Computed values

Compound & Symmetry & Case & Theory & Remark & Result & observed \\
\hline
Ca3V2O8 & C2/m & - & DD-r²SCANH & - & calculated largest spacing between adjacent energy levels near the Fermi level 6.486 eV; calculated HOMO-LUMO gap 6.486 eV & Ca3V2O8 (R3c): optical gap = 3.5 eV (fundamental absorption boundary, optical absorption) \\
Ba$_2$TiOF$_6$ & Cc, monoclinic & - & HSE06 hybrid DFT & - & calculated largest spacing between adjacent energy levels near the Fermi level 5.790 eV; calculated HOMO-LUMO gap 5.790 eV & - \\
wurtzite-stannite MgCu$_2$SiS$_4$ & - & substitutional nickel impurity at the magnesium site (NiMg), substitution level 1/4 & vdW-DF2 & - & calculated largest spacing between adjacent energy levels near the Fermi level 1.733 eV; calculated HOMO-LUMO gap 0.073 eV & undoped MgCu2SiS4 (Pmn21): optical gap = 3.2 eV (at an unstated temperature, by diffuse reflectance) \\
akimotoite (MgSiO3) & R-3 & Au substituting for Si, 25% Au & DFT-LDA & - & calculated largest spacing between adjacent energy levels near the Fermi level 2.058 eV; calculated HOMO-LUMO gap 0.223 eV & undoped MgSiO3 (enstatite, Pbca): band gap = 8.8 eV (300 K, normal-incidence specular reflectance) \\
Sr2SnO4 & Cmce & Sc substituting for Sn, 16.7% Sc & HSE06 hybrid DFT & - & calculated largest spacing between adjacent energy levels near the Fermi level 4.031 eV; calculated HOMO-LUMO gap 0.709 eV; total spin moment per cell 1 Bohr magnetons; maximum local spin moment 0.392 Bohr magnetons & undoped Sr2SnO4 (Cmce): optical gap = 4.6 eV (roughly, at an unstated temperature, by optical absorption) \\
corundum-type In$_2$S$_3$ & - & - & HISS & - & calculated largest spacing between adjacent energy levels near the Fermi level 2.174 eV; calculated HOMO-LUMO gap 2.174 eV & In2S3 (beta, tetragonal, I41/amd): band gap = 2.0 eV (single crystal, optical absorption) \\
HfNiSi & R-3m & - & HSE06 hybrid DFT & - & calculated largest spacing between adjacent energy levels near the Fermi level 0.362 eV; calculated HOMO-LUMO gap 0.362 eV & - \\
Ba$_2$FeNbO$_6$ & Fm$\bar{3}$m, cubic & substitutional sulfur impurity at the oxygen site (SO), substitution level 1/24 & HSE06 hybrid DFT & not the ground state & calculated largest spacing between adjacent energy levels near the Fermi level 2.323 eV; calculated HOMO-LUMO gap 2.323 eV; total spin moment per cell 20 Bohr magnetons; maximum local spin moment 4.115 Bohr magnetons & - \\
InAlSe2 & R3m & neutral Se vacancy (site 2 of 2), 28-atom cell & HSE06 hybrid DFT & - & calculated largest spacing between adjacent energy levels near the Fermi level 0.353 eV; calculated HOMO-LUMO gap 0.000 eV & - \\
LaAgCdP2 & P3m1 & Co substituting for Ag, 1 in 9 & HSE06 hybrid DFT & - & calculated largest spacing between adjacent energy levels near the Fermi level 1.102 eV; calculated HOMO-LUMO gap 1.102 eV; total spin moment per cell 2 Bohr magnetons; maximum local spin moment 1.962 Bohr magnetons & - \\
Sr4AuN2I & R-3m & Se substituting for I, 1 in 4 & HSE03 & - & calculated largest spacing between adjacent energy levels near the Fermi level 1.070 eV; calculated HOMO-LUMO gap 0.000 eV; total spin moment per cell 1 Bohr magnetons; maximum local spin moment 0.303 Bohr magnetons & - \\
HfSn$_2$PtS$_8$ & P3m1, trigonal & substitutional selenium impurity at the sulfur site (SeS) (site 6 of 8), substitution level 1/24 & rVV10 & - & calculated largest spacing between adjacent energy levels near the Fermi level 0.607 eV; calculated HOMO-LUMO gap 0.607 eV & - \\
ilmenite ZnSnO$_3$ & - & substitutional beryllium impurity at the tin site (BeSn), substitution level 1/8 & MS0 & - & calculated largest spacing between adjacent energy levels near the Fermi level 1.639 eV; calculated HOMO-LUMO gap 0.412 eV & undoped ZnSnO3 (R-3): band gap = 3.7 eV (powder, optical absorption) \\
Cs$_3$RbHg$_2$Sn$_2$ & Pm, monoclinic & - & CAM-B3LYP & - & calculated largest spacing between adjacent energy levels near the Fermi level 3.118 eV; calculated HOMO-LUMO gap 3.118 eV & - \\
Cd$_2$SeTe & Cm, monoclinic & neutral tellurium vacancy (VTe) (site 2 of 2), calculated in a cell of 32 atoms & DD-r²SCANH+SOC & - & calculated largest spacing between adjacent energy levels near the Fermi level 1.709 eV; calculated HOMO-LUMO gap 1.709 eV & - \\
SiP & - & substitutional aluminum impurity at the silicon site (AlSi) in a sheet, substitution level 1/32 & r²SCAN+rVV10 & - & calculated largest spacing between adjacent energy levels near the Fermi level 1.221 eV; calculated HOMO-LUMO gap 0.221 eV & - \\